Simulation summary

Ag2HgBr2I2 (P1) | HSE06 | theoretical electronic band gap 2.3 eV
Sc4Sb3Se (Pmm2, #25) | r2SCAN-L | atomic volume 25 Å³/atom
VNO (I41md) | optB88-vdW | mh* (harmonic average over directions) 0.366 m0
Tl2Pb2S3 (C2/m), -2% biaxial strain in the (001) plane | BEEF-vdW | atomic volume 31 Å³/atom
FeNi2MgN (P4/mmm, #123) | HSE06 | magnetic moment per atom 0.6 μB per atom
TiIrHgAl (F-43m, #216) | r2SCAN | average DOS within approximately ±0.2 eV of the Fermi level 0.473 states/eV per atom | Fermi-surface average of vF 2.613 10⁵ m/s
Nb2Mo (P4/mmm, #123) | r2SCAN | average DOS within approximately ±0.4 eV of the Fermi level 0.936 states/eV per atom | highest zone-center phonon frequency of the computed cell 251.4 cm^-1
LaBiO2S (P3m1) | LC-ωPBE | theoretical electronic band gap 8.1 eV
rhombohedral BTO (R3m, #160), +0.75% strain applied along the [11-20] axis | optB86b-vdW | theoretical min. direct gap 2.472 eV; vs measured: unstrained BaTiO3 (tetragonal, P4mm): smallest direct gap 3.13 eV (single crystal, 298 K, from k^2 extrapolation, optical absorption edge)
ordered Mg0.2Zn0.8Se0.4Te0.6 (I-4m2, #119), +2.4% strain applied along the [001] axis | r2SCAN | energy relative to the unstrained structure 2.005 meV per atom | tension-positive uniaxial stress 1.023 GPa
La2Au3Zn (Pmm2, #25) | HSE06 | theoretical electronic band gap 0.0 eV
MoIrPt (I4mm, #107) | PET-OMAD-S (machine-learned potential) | formation energy per atom -0.3 eV/atom
tin(IV) selenide (I-42d, #122) | r2SCAN | atomic volume 32 Å³/atom; vs measured: SnSe2 (P-3m1): volume 25.64 Å³/atom (diffraction)
HfMoN2 (P-6m2, #187) | BEEF-vdW | atomic volume 13 Å³/atom
wurtzite indium(III) arsenide (P6_3mc, #186) | GW (G0W0@HSE06) | theoretical electronic band gap 0.5 eV; vs measured: InAs (wurtzite, P63mc): band gap 0.44 eV (nanostructure, 300 K, polarized photocurrent spectroscopy)
InSbO4 (Cmcm) | MACE-MPA-0 (machine-learned potential) | formation energy per atom -1.5 eV/atom